DFT results

Compound, Space group, System, Functional, Remark, Result, measured
SnSi7Ge8, I-4m2, -, DFT (LDA), -, calculated largest energy gap near the Fermi level 0.348 eV; calculated energy gap between occupied and unoccupied states 0.348 eV, -
trigonal TiSiC₂, P3m1, "substitutional Al on the Si site (Al(Si)) (site 1 of 2), 1 of 8 replaced", DFT-PBE, -, energy of substitution 1.4 eV, -
monoclinic WMoIrCo₂Cu₃, Pm, -, vdW-DF-cx, doubtful: it includes the strain energy of another functional's geometry, heat of formation 0.1 eV per atom, -
β-HfNBr, -, -, PBE+D3(BJ), -, lattice constant a 3.599 angstrom; unit-cell parameter c 29.23 angstrom; ρ 8.277 g/cm^3; average nearest-neighbor distance 2.370 angstrom; avg. interlayer spacing 9.745 angstrom, "a = 3.61, c = 29.294 Å (single crystal, single-crystal X-ray diffraction)"
KVSe2, C2/c, "(001) surface, 10.4 Å film", optB88-vdW, -, surface energy σ 0.8 J m-2, -
orthorhombic HfVB₂ (hafnium vanadium boride), Pmn2₁, -, DFT-PBEsol, -, lattice constant a 3.070 angstrom; length of lattice vector b 6.078 angstrom; unit-cell parameter c 4.620 angstrom; ρ 9.672 g/cm^3; average nearest-neighbor distance 2.070 angstrom; shortest interatomic contact 1.811 angstrom, -
ScBiSb₂Te₆, -, "neutral Te monovacancy (V(Te)) (site 4 of 6) in a sheet, 20-atom supercell", DFT-PBE, doubtful, ionisation energy 4.7 eV, -
CdCl2, R-3m, "sheet, 1 layer", PBE+D3(BJ), -, cleavage energy Ecl 0.2 J m-2, -
monoclinic Sc₂GaAl₃N₆ (scandium gallium aluminum nitride), C2/m, "(100) surface plane, film thickness 13.6 Å", HSE03, -, electron affinity (EA) 2.7 eV, -
cubic Ga₄Sb₃P, P4̄3m, -, PET-OMat-S (machine-learned potential), -, isotropic aggregate VS 2.458 km s⁻¹; Debye temperature ΘD from the average sound velocity 268.8 K, -
rhombohedral TeSO₆, R3̄, "neutral S-on-Te antisite (S(Te)), 32-atom supercell", DFT-PBEsol, -, average displacement of first-nearest-neighbor atoms away from the defect site -0.150 angstrom; greatest distance moved by any host atom 0.684 angstrom, -
tetragonal Hf₂TaC₃ (hafnium tantalum carbide), I4/mmm, "(001) surface plane, film thickness 20.4 Å", DFT-PBE, doubtful: it includes the strain energy of another functional's geometry, surface energy σ 1.7 J m-2, -